First-principles data

At the r²SCAN level, C on the N site (site 3 of 5) in yttrium scandium indium nitride Y2Sc2InN5 (space group R3m) (substituted fraction x = 1/15) shows a lattice parameter a of 3.342 Å, a cell length c of 40.41 Å, an average bond length at the dopant site (6 nearest neighbors) of 2.385 Å and a change in average atomic volume of 0.833 %.
According to LDA, neutral Pb on the Se site in ordered PbS0.5Se0.5 (space group R-3m) (28-atom simulation cell, with respect to the elemental phases) (remark: doubtful: it includes the strain energy of another functional's geometry) has a formation energy of 2.63 eV.
At the LDA level, a free-standing 2D crystal of tin copper oxide SnCuO2 (space group P4mm) (3-layer-thick film) (remark: doubtful) shows a density of electronic states g(E) within roughly 0.2 eV on either side of the Fermi level of 0.476 states/eV per atom.
According to PET-OMat-S+D3(BJ) (machine-learned potential), trigonal Te (space group P3121) has a mean atomic volume of 32.7 Å3/atom. Measurements on it find a volume of 33.77 Å³/atom (diffraction).
At the LDA level, the (010) surface of Cd4S3Se (space group Cm) (6.4 Å film) shows an ionization potential (IP) of 6.24 eV.
According to GGA-PBEsol, a (10-10)-oriented surface of nickeline (NiAs) (space group P6_3/mmc) (12.5 Å thin film) has a surface energy γ of 1.02 J/m².
According to GGA-PBE, a (10-10)-oriented surface of Pd-Au-Sn compound PdAuSn2 (space group P-3m1) (11.0 Å thin film) has a density of electronic states g(E) within roughly 0.2 eV on either side of the Fermi level of 0.524 states/eV per atom.
At the GGA-PBEsol level, WTiO4 (space group Imm2) shows a lattice parameter a of 3.997 Å, a b of 6.561 Å and a cell length c of 7.315 Å.
At the GGA-PBE level, the strontium chromium nitride Sr3CrN3 (space group P6_3/m) shows a lattice parameter a of 7.822 Å, a cell length c of 5.243 Å, a mass density of 4.266 g cm⁻³, a mean nearest-neighbour (NN) spacing of 2.133 Å and a shortest interatomic distance of 1.726 Å. Measurements on it find a = 7.724, c = 5.249 Å (single crystal, single-crystal X-ray diffraction).
According to r²SCAN+D3(BJ), H5AsP2O10 (space group P-1) has an effective mass of electrons of 0.93 m_e.
According to PBE+D3(BJ), Ce on the Si site in willemite-II Si3N4 (space group I-43d) (substituted fraction x = 1/24) (remark: doubtful: it includes the strain energy of another functional's geometry) has a substitutional energy of 1.90 eV.
At the PBE+D3(BJ) level, ordered AlAs0.5P0.5 (space group P-4m2) shows a mean atomic volume of 21.4 Å3/atom.
According to rev-vdW-DF2, alpha-TiCl3 has a mean atomic volume of 22.3 Å3/atom. Experiment gives it a volume of 24.04 Å³/atom (diffraction).
According to GGA-PBE, neutral Zn on the Ge site in LiNbO3-type ZnGeO3 (space group R3c) (40-atom host supercell) has a net magnetic moment of the simulation cell (spin only) of 1.939 Bohr magnetons and a maximum site-projected spin moment of 0.130 Bohr magnetons.
According to GGA-PBE, a neutral Sn vacancy in Ag-Co-Sn compound Ag3Co3Sn2 (space group R-3m) (32-atom simulation cell, with respect to the elemental phases) has a formation energy of 1.91 eV.
According to PET-OMAD-S (machine-learned potential), the niobium vanadium silicide NbV2Si6 (space group C222) has a mean atomic volume of 13.1 Å3/atom.
According to HSE03, a free-standing 2D crystal of GeSSe (space group P3m1) (layer number N = 1) (remark: doubtful) has an electron affinity χ of 5.37 eV.
According to GGA-PBE, the (100) surface of Cu3In2AlO6 (space group C2/m) (7.1 Å film) has a surface energy γ of 1.59 J/m².
According to WC, the (11-20) surface of CoPd (space group R-3m) (8.0 Å film) (remark: doubtful: it includes the strain energy of another functional's geometry) has a surface energy γ of 2.01 J/m².
At the GGA-PBEsol level, a neutral lattice vacancy (site 2 of 2) in 4H-Ag (space group P6_3/mmc) (36-atom host supercell) (remark: doubtful) shows a density of electronic states g(E) within roughly 0.4 eV on either side of the Fermi level of 0.295 states/eV per atom.
At the GGA-PBE level, HfSeTe (space group P-3m1) shows a density of electronic states g(E) within roughly 0.2 eV on either side of the Fermi level of 0.211 states/eV per atom.
According to SevenNet-l3i5 (machine-learned potential), Ca2NbTiO6 (space group P4/mmm) has a mean atomic volume of 12.6 Å3/atom.
According to PET-OMat-S+D3(BJ) (machine-learned potential), neutral Ga on the Te site in ordered GaTe0.5Se0.5 (space group P6_3mc) (32-atom simulation cell, with respect to the elemental phases) has a formation energy of 2.16 eV.
At the r²SCAN level, a (100)-oriented ordered Sn0.25Si0.75 surface (space group C2/m) (H-passivated thin film, t = 13.2 Å) shows an electron affinity χ of 3.70 eV.
At the GGA-PBEsol level, a free-standing 2D crystal of ordered Al0.75Ga0.25Te0.5Se0.25S0.25 shows a mean nearest-neighbour (NN) spacing of 2.495 Å, an out-of-plane distance between the outermost atoms of 5.046 Å, a lattice parameter a of 3.851 Å, a b of 6.672 Å, a mean bond length at the Al site for 4-fold coordination of 2.551 Å and a mean bond length at the Ga site for 4-fold coordination of 2.488 Å.
At the GW (G0W0 from PBE) level, HfSiO4 (space group I4_1/amd) shows a theoretical band gap of 7.68 eV. Experimentally, HfSiO4 (amorphous) has a band gap of 6.0 eV.
At the LDA level, a neutral Hf vacancy in ordered Hf0.5Zr0.5N (space group P-6m2) (36-atom simulation cell, with respect to the elemental phases) (remark: doubtful: it includes the strain energy of another functional's geometry) shows a formation energy of 4.90 eV.
At the GGA-PBEsol level, Nb2Zr2SrBa2O12 (space group R-3m) shows a ΔEf of -3.16 eV atom⁻¹.
At the PET-OMAD-S+D3(BJ) (machine-learned potential) level, TeO3 (space group C2/m) shows a mean atomic volume of 14.2 Å3/atom. Experimentally, TeO3 (R-3c) has a volume of 11.35 Å³/atom (diffraction).
According to r²SCAN, ordered CdSe0.375Te0.625 (space group Pm) has a lattice parameter a of 7.838 Å, a b of 4.530 Å, a cell length c of 15.01 Å and an angle β between the conventional lattice vectors a and c of 100.1 degrees.
At the GGA-PBEsol level, ordered Zn0.5Cd0.5In2S4 (space group F-43m) shows a ΔEf of -0.65 eV atom⁻¹.
According to r²SCAN+D3(BJ)-ATM, a neutral Cu vacancy (3-fold site) in copper tin phosphide Cu4SnP10 (space group R3m) (30-atom simulation cell, with respect to the elemental phases) has a formation energy of 1.56 eV.